When a 3R-silver chromite(10-10) slab (4.4 Å thick layer) is calculated with optB88-vdW (remark: not the ground state), the net spin moment is 0.75 Bohr magnetons per atom.
When the (100) surface of CrTaO4 (space group Cmmm) (13.0 Å film) is calculated with DFT-PBE, the calculated bandgap energy is 0.00 eV. Measurements on bulk CrTaO4 (alloy, P42/mnm) find a band gap of 2.82 eV (UV-vis diffuse reflectance).
We ran DFT-PBEsol on a ZrPtSi$_{2}$(100) slab (space group Pmn2$_{1}$) (4.1 Å thick layer) and found that its surface energy σ is 1.48 J m-2.
When ordered Ge$_{1.5}$Si$_{1.5}$N$_{4}$ (space group C2) is calculated with DFT-PBEsol, the cell parameter a is 9.364 Å, the length of lattice vector b is 6.638 Å and the lattice constant c is 6.576 Å.